DFT results

1T-NbSe₂, +1.5% [1-100] uniaxial strain; optPBE-vdW; volume: 23 Å³/atom [experiment: unstrained NbSe2 (P-6m2): volume 21.56 Å³/atom (diffraction)]
InPb₃O (Pm-3m, no. 221); HSE06 hybrid DFT; volume: 25 Å³/atom
SrCdSi (P63/mmc); GGA-PBEsol; volume: 26 Å³/atom
Bi₃Sn (R-3m, no. 166); GGA-PBEsol; volume: 32 Å³/atom
Zr₂CN (Pmmn, no. 59); GGA-PBEsol; volume: 12 Å³/atom
Mg2CdZn3S6 (P3m1); r2SCAN meta-GGA; volume: 17 Å³/atom
MgBa₃O (Pm-3m, no. 221); SevenNet-0 (machine-learned potential); volume: 36 Å³/atom
TlPbRbBr₆ (P312, no. 149), +1.5% (11-20) biaxial strain; r2SCAN+rVV10; volume: 39 Å³/atom
AuPt₂ (I4/mmm, no. 139); SCAN+rVV10; volume: 15 Å³/atom
In₂Cu₂MgS₅ (Cm, no. 8), +4.5% (010) biaxial strain; r2SCAN+D4; volume: 22 Å³/atom
ZnHg₃Te₄ (Amm2, no. 38), at 2 GPa; GGA-PBEsol; volume: 31 Å³/atom
MgSe (I-4m2); r2SCAN meta-GGA; volume: 26 Å³/atom
Sr₂BaO₃ (Immm, no. 71); MS1; volume: 20 Å³/atom
chalcopyrite CdGeAs2 (I-42d), -3% uniaxial strain along [110]; r2SCAN meta-GGA; volume: 25 Å³/atom
AuRuMo (I4mm, no. 107); optB88-vdW; volume: 16 Å³/atom
HgMgTe₂ (P-4m2, no. 115); Hartree-Fock+SOC; volume: 37 Å³/atom